Computed values

Task: estimate the GGA-PBEsol result for K2NbO6Sb in P4/mmm.
Answer: formation energy -2.1 eV/atom

Q: What does GGA-PBE give for CoFeNi4Pt2 in Pmmm?
A: The mean density of states in a window of roughly ±0.2 eV centred on EF is 1.183 states/eV per atom, the spin polarisation in the vicinity of the Fermi level is -65.52 % and the largest on-site spin moment is 2.909 Bohr magnetons.

Q: What does r2SCAN meta-GGA give for As6GaIn6Sb in R3m?
A: The volumetric mass density is 5.524 g/cm^3, the average nearest-neighbor distance is 2.619 angstrom, the lattice parameter a is 4.323 angstrom, the unit-cell edge length c is 74.10 angstrom and the average Sb-site bond length (4 nearest neighbors) is 2.697 angstrom.

Task: estimate the GGA-PBE result for Ge3Si8Sn in P3m1 (remark: doubtful: it includes the strain energy of another functional's geometry).
Answer: formation energy 0.1 eV/atom

Q: What does GGA-PBEsol give for VRuO4 in Cmmm?
A: The mean density of states in a window of roughly ±0.2 eV centred on EF is 0.586 states/eV per atom.

Q: What does CHGNet 0.3.0 (machine-learned potential) give for BaCoOS in Cmcm?
A: The volume is 20 Å³/atom.

Q: What does SCAN give for BiCl2P2Ta in P-6m2 (remark: doubtful: it includes the strain energy of another functional's geometry)?
A: The formation energy is 0.1 eV/atom.

Q: What does SevenNet-0 (machine-learned potential) give for B1 AsGa?
A: The volume is 19 Å³/atom.
As measured, AsGa (F-43m) has a volume of 22.59 Å³/atom (diffraction).

Q: What does MACE-MPA-0 (machine-learned potential) give for CoGe4Ni in P4/nmm?
A: The lowest zone-center optical phonon frequency (negative if imaginary) is 60.00 cm⁻¹.

Q: What does GGA-PBE give for ordered SnS0.5Se0.5 in R-3m (under 0.5 GPa pressure)?
A: The lowest zone-center optical phonon frequency (negative if imaginary) is 23.12 cm⁻¹.

Task: estimate the GGA-PBEsol result for Ge3PbS4 in Cm.
Answer: volume 21 Å³/atom

Task: estimate the GGA-PBE result for ordered Ta0.5Nb0.5N in P-6.
Answer: elastic tensor component C33 629.4 GPa, elastic tensor component C44 178.8 GPa, Voigt-Reuss-Hill Poisson ratio ν_VRH 0.251, isotropic aggregate VP 6.987 km s⁻¹, polycrystalline transverse sound velocity 4.027 km s⁻¹ and Debye temperature from elastic constants 588.1 K

Task: estimate the GGA-PBE result for Ge2HfLi2Sr in P-62m (under uniaxial strain of -1.2% in the [11-20] direction).
Answer: theoretical band gap 0.0 eV

Task: estimate the MACE-MPA-0+D3(BJ) (machine-learned potential) result for LiCH3O3 in Pna21 (remark: without LO-TO splitting).
Answer: ω_max(Γ) 3414 cm⁻¹

Task: estimate the GGA-PBEsol result for Ir5Mo7Pt3W in Pm.
Answer: theoretical band gap 0.0 eV

Q: What does GGA-PBE give for ordered Hf0.5Zr0.5O2 in P21/m (+2.4% (010) biaxial strain)?
A: The volume is 12 Å³/atom.

Q: What does revPBE+D3 give for a sheet of Bi2S3 (on the lattice of Bi2Se3)?
A: The ionisation energy is 6.4 eV.

Q: What does PET-MAD-S 1.6 (machine-learned potential) give for MgZn2O3 in P3m1 (+1.5% biaxial strain in the (0001) plane)?
A: The lowest zone-center optical phonon frequency (negative if imaginary) is 84.64 cm⁻¹.

Q: What does GGA-PBEsol give for MoNSiW in Pmm2 (under uniaxial strain of +1% in the [010] direction)?
A: The volume is 13 Å³/atom.

Q: What does r2SCAN meta-GGA give for Cr2N4TiZr in P2/m (remark: doubtful: it includes the strain energy of another functional's geometry)?
A: The formation energy is -1.3 eV/atom.

Task: estimate the CHGNet 0.3.0 (machine-learned potential) result for CuFeO12V4 in P-1 (remark: without LO-TO splitting).
Answer: ω_max(Γ) 881 cm⁻¹

Task: estimate the DFT-LDA result for Ge2O6TiZr in R3m (remark: doubtful: it includes the strain energy of another functional's geometry).
Answer: formation energy -2.6 eV/atom

Q: What does r2SCAN meta-GGA give for BaMnO6SrW in F-43m (under 8 GPa pressure) (remark: doubtful: the k-mesh, or the interpolation on it, may be too coarse)?
A: The largest on-site spin moment is 3.814 Bohr magnetons.

Q: What does PBE+D3(BJ) give for beta-InSe in P63/mmc?
A: The lattice parameter a is 4.033 angstrom, the unit-cell edge length c is 16.76 angstrom, the volumetric mass density is 5.452 g/cm^3 and the average nearest-neighbor distance is 2.660 angstrom.
When it is measured, a = 4, c = 16.62 Å (β, exfoliated flakes, X-ray diffraction) and the density is 5.55 g/cm³ (hexagonal).

Task: estimate the MACE-MPA-0 (machine-learned potential) result for ordered Ta0.4Nb0.6As in C2/m.
Answer: Voigt–Reuss–Hill shear modulus 48.85 GPa, VRH Young's modulus 130.8 GPa, Voigt-Reuss-Hill Poisson ratio ν_VRH 0.339, isotropic aggregate VP 4.707 km s⁻¹, polycrystalline transverse sound velocity 2.321 km s⁻¹ and Debye temperature from elastic constants 292.9 K

Task: estimate the GGA-PBEsol result for Cu6GeZn in P-6m2 (under uniaxial strain of +2% in the [0001] direction, other dimensions fixed).
Answer: mean density of states in a window of roughly ±0.2 eV centred on EF 0.304 states/eV per atom, strain energy per atom 3.399 meV per atom and σ (uniaxial, tension positive) 4.886 GPa

Q: What does PET-OMat-S (machine-learned potential) give for ordered PtGe0.5Si0.5 in P4mm?
A: The volume is 16 Å³/atom.

Task: estimate the DFT-LDA result for AsBiCd2S6 in P-31c (remark: doubtful: it includes the strain energy of another functional's geometry).
Answer: formation energy -0.3 eV/atom

Q: What does RPBE give for cubic NZr (remark: without LO-TO splitting)?
A: The ω_max(Γ) is 465 cm⁻¹.

Task: estimate the PET-OMat-S (machine-learned potential) result for Nb2CAs MAX phase in P63/mmc (-1.2% biaxial strain in the (0001) plane).
Answer: volume 14 Å³/atom

Task: estimate the PET-OMAD-S (machine-learned potential) result for GaInSe6Y2 in P-6m2 (under 16 GPa pressure).
Answer: volume 23 Å³/atom

Q: What does SevenNet-0+D3(BJ) (machine-learned potential) give for tetragonal BaO3Ti in P4mm (remark: without LO-TO splitting)?
A: The ω_max(Γ) is 548 cm⁻¹.
Experiment gives BaO3Ti (P4mm) a highest zone-centre phonon of 515 cm⁻¹ (single crystal, Raman).